At the DFT (PBEsol) level, Al2NP(11-20) surface in R3m (d_slab = 3.5 Å) shows a surface energy of 0.53 J/m2.

As measured, AgAlS2 (I-42d) has a band gap of 3.19 eV (single crystal, 300 K, thermoreflectance). At the r2SCAN meta-GGA level, AgAlS2 in P3m1 shows a calculated widest gap near the Fermi level of 2.362 eV and a calculated gap between filled and empty levels of 2.362 eV.

At the DFT-LDA level, a neutral W monovacancy (V_W) (site 1 of 3) in NbS8W3 in Pmm2 (pure-element reservoirs, 24-atom supercell) (remark: doubtful: it includes the strain energy of another functional's geometry) shows a formation energy of 6.51 eV.

At the r2SCAN meta-GGA level, HfN2Zr in P4/mmm shows a density of 10.50 g/cm³, a mean distance to the nearest neighbour of 2.275 Å, a mean distance from Zr to its 6 nearest neighbours of 2.275 Å and a mean distance from Hf to its 6 nearest neighbours of 2.275 Å.

According to DFT (PBE), wurtzite GeSi(11-20) surface (H-passivated thin film, t = 9.9 Å) has a surface energy relative to the bulk and H2 molecules of 0.229 J/m².

Experimentally, HfS (P-6m2) has a = 3.375, c = 3.435 Å (hexagonal). At the DFT (PBE) level, WC-type HfS in P-6m2 shows a lattice constant a of 3.392 Å, a lattice constant c of 3.447 Å, a density of 10.18 g/cm³, a mean distance to the nearest neighbour of 2.609 Å and a mean distance from Hf to its 6 nearest neighbours of 2.609 Å.

At the HSE06@PBE level, orthorhombic indium monosulfide(001) surface in Pnnm (d_slab = 5.9 Å) shows an ionization potential of 5.98 eV.

At the HSE06@PBE level, AlInO3(11-20) surface in R3m (d_slab = 9.7 Å) shows a calculated smallest direct gap of 3.019 eV.

Experimentally, WC (P-6m2) has a mean surface energy of 2.8 J/m². According to DFT (PBE), tungsten carbide(001) surface in Cmcm (d_slab = 8.9 Å) (remark: doubtful: it includes the strain energy of another functional's geometry) has a surface energy of 3.22 J/m2.

According to HSE06@PBE, a 2D slab of Br7IMg4 has an electron affinity of 1.86 eV.

At the r2SCAN meta-GGA level, the neutral Cd self-interstitial (Cd_i) in CdPbTi2 in I4/mmm (pure-element reservoirs, 32-atom supercell) (remark: doubtful: it includes the strain energy of another functional's geometry) shows a formation energy of 3.68 eV.

According to DFT (PBEsol), C substituting for N (next to 6 Ti) in HfZr2Ti2N5 in R-3m (6.67% C) has a density of states within about 0.4 eV of the Fermi level of 0.340 states/eV per atom.